When NbWSe3Te (space group P3m1) (+1.5% biaxial strain in the (0001) plane) is calculated with PBE+D3(BJ), the unit-cell edge length a is 3.437 Å, the c lattice constant is 12.90 Å, the theoretical density is 8.067 g/cm³, the mean nearest-neighbour (NN) spacing is 2.604 Å, the shortest W nearest-neighbour distance is 2.566 Å and the longest W–neighbour distance in the first coordination sphere is 2.568 Å.

We ran PBEsol on CdGeP2 (space group R3m) (-1.5% biaxial strain in the (0001) plane) and found that its unit-cell edge length a is 3.951 Å, its c lattice constant is 19.85 Å, its theoretical density is 4.587 g/cm³, its mean nearest-neighbour (NN) spacing is 2.351 Å, its shortest Ge nearest-neighbour distance is 2.248 Å and its longest Ge–neighbour distance in the first coordination sphere is 2.459 Å. Experiment gives unstrained CdGeP2 (chalcopyrite, I-42d) a density of 4.48 g/cm³.

We ran PBEsol on SnZnTe2 (space group R-3m) (at 3 GPa) and found that its unit-cell edge length a is 4.127 Å, its c lattice constant is 20.49 Å, its theoretical density is 7.240 g/cm³ and its mean nearest-neighbour (NN) spacing is 2.880 Å.

We ran PBEsol on InGaScAlO6 (space group No. 146) (+0.5% uniaxial strain parallel to [0001]) and found that its unit-cell edge length a is 5.162 Å, its c lattice constant is 13.82 Å, its theoretical density is 5.506 g/cm³, its mean nearest-neighbour (NN) spacing is 1.967 Å, its shortest Ga nearest-neighbour distance is 1.965 Å and its longest Ga–neighbour distance in the first coordination sphere is 2.117 Å.

We ran PBE on H2PbRu2As2O10 (space group C2/m) (remark: not the ground state) and found that its unit-cell edge length a is 9.400 Å, its lattice parameter b is 6.492 Å, its c lattice constant is 7.632 Å, its theoretical density is 5.722 g/cm³, its mean nearest-neighbour (NN) spacing is 1.650 Å and its β (conventional cell) is 116.0 degrees.

When Mg4H7F (space group No. 38) (-0.5% uniaxial strain parallel to [010]) is calculated with PBEsol, the unit-cell edge length a is 6.035 Å, the lattice parameter b is 6.299 Å, the c lattice constant is 6.394 Å, the theoretical density is 1.684 g/cm³, the mean nearest-neighbour (NN) spacing is 1.927 Å and the shortest H nearest-neighbour distance is 1.908 Å.

We ran rev-vdW-DF2 on WMo3Se2Te6 (space group No. 156) and found that its unit-cell edge length a is 3.476 Å, its c lattice constant is 27.60 Å, its theoretical density is 8.021 g/cm³ and its mean nearest-neighbour (NN) spacing is 2.673 Å.

When Hf3Nb2C5 (space group No. 166) ((0001) biaxial strain, ε = +2.4%) is calculated with LDA, the unit-cell edge length a is 3.271 Å, the c lattice constant is 38.55 Å, the theoretical density is 10.89 g/cm³, the mean nearest-neighbour (NN) spacing is 2.278 Å, the shortest Nb nearest-neighbour distance is 2.249 Å and the longest Nb–neighbour distance in the first coordination sphere is 2.271 Å.

We ran rev-vdW-DF2 on graphite (C) (space group P63/mmc) (+2% biaxial strain in the (0001) plane) and found that its unit-cell edge length a is 2.518 Å, its c lattice constant is 6.649 Å, its theoretical density is 2.186 g/cm³, its mean nearest-neighbour (NN) spacing is 1.454 Å, its shortest C nearest-neighbour distance is 1.454 Å and its longest C–neighbour distance in the first coordination sphere is 1.454 Å. As measured, unstrained C (graphite, P63/mmc) has a = 2.456, c = 6.706 Å. As measured, unstrained C (hexagonal diamond (lonsdaleite, 2H), P63/mmc) has a density of 3.52 g/cm³ (theoretical density from lattice constants).

We ran PBE on SrPbZrTiO6 (space group No. 25) (-1.5% uniaxial strain parallel to [001]) and found that its unit-cell edge length a is 5.701 Å, its lattice parameter b is 5.725 Å, its c lattice constant is 4.224 Å, its theoretical density is 6.384 g/cm³, its mean nearest-neighbour (NN) spacing is 2.073 Å and its shortest Zr nearest-neighbour distance is 2.013 Å.

When SrPb (space group No. 63) (-1% uniaxial strain parallel to [100]) is calculated with PBEsol, the unit-cell edge length a is 4.988 Å, the lattice parameter b is 12.21 Å, the c lattice constant is 4.627 Å, the theoretical density is 6.948 g/cm³, the mean nearest-neighbour (NN) spacing is 3.267 Å and the shortest Sr nearest-neighbour distance is 3.438 Å. In the lab, SrPb (Cmcm) shows a = 5.018, b = 12.23, c = 4.648 Å (on the paper's own axes).

When LiBa5V4O15 (space group No. 1) is calculated with PBE+U, the unit-cell edge length a is 5.748 Å, the lattice parameter b is 5.763 Å and the c lattice constant is 12.24 Å.

We ran PBEsol on Ta8Nb2C5 (space group No. 12) (+1.5% uniaxial strain parallel to [100]) and found that its unit-cell edge length a is 19.16 Å, its lattice parameter b is 3.095 Å, its c lattice constant is 7.250 Å, its theoretical density is 13.62 g/cm³, its mean nearest-neighbour (NN) spacing is 2.175 Å and its shortest Ta nearest-neighbour distance is 2.171 Å.

When SnGe (space group Pmm2) (-2% uniaxial strain along [010]) is calculated with PBE, the unit-cell edge length a is 4.392 Å, the lattice parameter b is 4.303 Å, the c lattice constant is 12.54 Å, the theoretical density is 5.365 g/cm³, the mean nearest-neighbour (NN) spacing is 2.647 Å and the shortest Sn nearest-neighbour distance is 2.668 Å.

We ran PBE on ZrTi3N4 (space group R-3m) and found that its unit-cell edge length a is 3.069 Å, its c lattice constant is 30.07 Å, its theoretical density is 5.909 g/cm³, its mean nearest-neighbour (NN) spacing is 2.154 Å, its shortest Ti nearest-neighbour distance is 2.137 Å and its longest Ti–neighbour distance in the first coordination sphere is 2.147 Å.

When BaNi2PAs (space group No. 107) ((001) biaxial strain, ε = -0.5%) is calculated with PBEsol, the unit-cell edge length a is 3.941 Å, the c lattice constant is 11.97 Å, the theoretical density is 6.441 g/cm³, the mean nearest-neighbour (NN) spacing is 2.468 Å, the shortest Ni nearest-neighbour distance is 2.222 Å and the longest Ni–neighbour distance in the first coordination sphere is 2.332 Å.

We ran PBE+D3(BJ) on WMo3Te8 (space group No. 6) ((001) biaxial strain, ε = +3%) and found that its unit-cell edge length a is 6.499 Å, its lattice parameter b is 3.572 Å, its c lattice constant is 12.92 Å, its theoretical density is 8.280 g/cm³, its mean nearest-neighbour (NN) spacing is 2.733 Å and its shortest Mo nearest-neighbour distance is 2.692 Å.

We ran PBEsol on GaAl2P3 (space group No. 21) ((010) biaxial strain, ε = -1%) and found that its unit-cell edge length a is 5.407 Å, its lattice parameter b is 16.54 Å, its c lattice constant is 5.405 Å, its theoretical density is 2.976 g/cm³, its mean nearest-neighbour (NN) spacing is 2.355 Å and its shortest Al nearest-neighbour distance is 2.357 Å.

When Ge3SiO8 (space group No. 71) (-2.4% uniaxial strain parallel to [100]) is calculated with PBE, the unit-cell edge length a is 5.569 Å, the lattice parameter b is 6.311 Å, the c lattice constant is 6.325 Å, the theoretical density is 5.587 g/cm³, the mean nearest-neighbour (NN) spacing is 1.828 Å and the shortest Si nearest-neighbour distance is 1.775 Å.

We ran PBEsol on TiTaC2 (space group No. 166) (+0.8% uniaxial strain parallel to [1-100]) and found that its unit-cell edge length a is 3.116 Å, its c lattice constant is 30.16 Å, its theoretical density is 9.979 g/cm³, its mean nearest-neighbour (NN) spacing is 2.182 Å, its shortest Ta nearest-neighbour distance is 2.193 Å and its longest Ta–neighbour distance in the first coordination sphere is 2.223 Å.

We ran PBEsol on Sc2InAlN4 (space group No. 123) and found that its unit-cell edge length a is 3.144 Å, its c lattice constant is 8.895 Å, its theoretical density is 5.435 g/cm³, its mean nearest-neighbour (NN) spacing is 2.104 Å, its shortest In nearest-neighbour distance is 2.223 Å and its longest In–neighbour distance in the first coordination sphere is 2.420 Å.

When SnZrWSe6 (space group No. 156) is calculated with rev-vdW-DF2, the unit-cell edge length a is 3.672 Å, the c lattice constant is 18.34 Å, the theoretical density is 6.726 g/cm³ and the mean nearest-neighbour (NN) spacing is 2.660 Å.

We ran PBEsol on FeCoNi2 (space group No. 51) and found that its unit-cell edge length a is 4.920 Å, its lattice parameter b is 3.475 Å, its c lattice constant is 4.937 Å, its theoretical density is 9.136 g/cm³, its mean nearest-neighbour (NN) spacing is 2.450 Å and its shortest Co nearest-neighbour distance is 2.447 Å.

We ran r2SCAN on Sc3InAlN5 (space group No. 8) ((100) biaxial strain, ε = +2.4%) and found that its unit-cell edge length a is 10.52 Å, its lattice parameter b is 3.231 Å, its c lattice constant is 7.885 Å, its theoretical density is 5.004 g/cm³, its mean nearest-neighbour (NN) spacing is 2.167 Å and its shortest N nearest-neighbour distance is 2.131 Å.